{"formula": "Heusler Co2TiAl", "sg": "No. 225", "xc": "r²SCAN-L", "unit-cell edge length a [angstrom]": 5.851, "experiment": "a = 5.847 Å"}
{"formula": "rocksalt lanthanum monosulfide", "sg": "No. 225", "xc": "r²SCAN+rVV10", "unit-cell edge length a [angstrom]": 5.866, "experiment": "a = 5.84 Å (rock-salt)"}
{"formula": "beryllonite (sodium beryllium phosphate)", "xc": "PBE0", "unit-cell edge length a [angstrom]": 8.146, "cell length b [angstrom]": 7.825, "length of lattice vector c [angstrom]": 16.370, "β [deg]": 119.77}
{"formula": "lithium tungstate-I", "xc": "optB86b-vdW", "unit-cell edge length a [angstrom]": 14.398, "length of lattice vector c [angstrom]": 9.612, "experiment": "a = 14.361, c = 9.602 Å (diffraction)"}